SrMg4Ag [Pmma]; DFT-r2SCAN; compression modulus: 35 GPa
ZrCoSi [Imm2]; DFT-r2SCAN; compression modulus: 161 GPa
ordered Hf₀.₇₅Zr₀.₂₅C [Pm3̄m]; DFT-r2SCAN; magnetic moment: 0.00 μB/atom
ordered Hf₁.₈₇₅Zr₀.₁₂₅CN [P1]; DFT-r2SCAN; modulus of rigidity: 199 GPa; Young's modulus (Y): 476 GPa
hexagonal HfB₂, compare: elements; DFT (LDA); DFT-LDA atomic volume: 9.51 Å3/atom; LDA-calculated formation enthalpy ΔHf at 0 K: -1.096 eV/atom [lab value: volume = 9.90 Å³/atom (diffraction), formation enthalpy = -335.98 kJ/mol, or -1.1607 eV/atom (AlB2 type, 298 K)]
Hg₇In₃₂TcSe₂₄ [P1], (001) surface plane; r2SCAN+rVV10; surface energy γ: 0.42 J/m2
Mg5Rh2 [P63/mmc]; revTPSS; formation energy per atom: -0.28 eV/atom
K₂Ti₄O₉ [C2/m]; derived from HSE06, and from the study of self-trapping (r2SCAN, with the carrier's self-interaction removed), with any spin-orbit correction; computed Eg (incl. any SOC shift) − STH level depth: 2.60 eV